Simulation summary

Q: What does r²SCAN+D4 give for C4H4N8O2 in P2_1/c (external pressure of 3 GPa)?
A: The theoretical Eg (direct) is 2.396 eV.

Task: estimate the r2SCAN result for Br6GaK in P1 ([001] axis strained uniaxially by -2%).
Answer: mean atomic volume 38 Å^3/atom

Q: What does r2SCAN give for Zr6TiV3Ag2 in Cmmm (remark: doubtful)?
A: The mean density of states in a window of roughly ±0.4 eV centred on EF is 0.844 states/eV per atom, the spin polarisation near the Fermi level is -24.88 %, the maximum site-projected spin moment is 2.442 Bohr magnetons and the ΔE relative to the I4mm configuration is 3.080 meV per atom.

Q: What does HSE06 give for AgGaOS in P21/c?
A: The onset of the high-absorption region (α ≥ 10/μm) is 3.731 eV, the spectral reflectance at 589 nm is 16.41 %, the 589 nm refractive index is 2.356, the k (589 nm) is 0.105, the 193 nm refractive index is 2.326 and the k (193 nm) is 1.185.

Q: What does rVV10 give for C7H3AtN4 in P21 (at 1.5 GPa) (remark: doubtful)?
A: The electron effective mass m* is 7.41 m₀.

Q: What does r2SCAN give for KNi2S2 in I4/mmm?
A: The C33 is 61.90 GPa, the C44 is 16.95 GPa, the ν_VRH is 0.293, the longitudinal sound speed in the polycrystalline material is 4.296 km/s, the transverse elastic wave velocity in the polycrystal is 2.324 km/s and the ΘD (elastic) is 295.6 K.

Q: What does r2SCAN give for hexaindium heptasulfide in P2_1/m ((001) in-plane biaxial strain of -1.5%)?
A: The theoretical Eg (direct) is 0.448 eV.
Experimentally, unstrained In6S7 (P21/m) has a band gap of 0.75 eV (intrinsic dark conductivity).

Task: estimate the PET-OMAD-S (machine-learned potential) result for CaSe4Sr in P4/nbm.
Answer: bulk modulus K 48 GPa

Q: What does r²SCAN+D3(BJ) give for Ga2O11Si4 in P-1?
A: The electron effective mass m* is 0.50 m₀.

Task: estimate the HSE06 result for Hf2Ti2Cu3 in P3m1.
Answer: enthalpy of formation 0.0 eV per atom

Q: What does r2SCAN give for B6Ta2W in R-3m ([11-20] axis strained uniaxially by +1%)?
A: The a-axis lattice constant is 5.310 angstrom, the c lattice constant is 9.991 angstrom, the mass density is 12.40 g/cm³, the ⟨dNN⟩ is 1.963 angstrom, the smallest first-neighbour distance of tungsten is 2.425 angstrom and the distance from tungsten to the furthest atom in its first coordination sphere is 2.436 angstrom.

Task: estimate the RPA@r²SCAN result for KSe3 in C2 (remark: doubtful: it includes the strain energy of another functional's geometry).
Answer: enthalpy of formation -0.5 eV per atom

Q: What does HLE17 give for CdHg2MgTe4 in R3m?
A: The electron effective mass m* is 0.06 m₀.

Q: What does PBEsol give for Nb3VO10 in P1 (+1.6% biaxial strain in the (001) plane)?
A: The mean atomic volume is 12 Å^3/atom.

Q: What does r2SCAN give for palladium silicide in P-62m?
A: The mean atomic volume is 14 Å^3/atom.
Experimentally, Pd2Si (P-62m) has a volume of 13.94 Å³/atom (diffraction).

Q: What does HSE06+D3(BJ) give for C4H8N2OS in P2_1/c?
A: The theoretical energy band gap is 4.2 eV.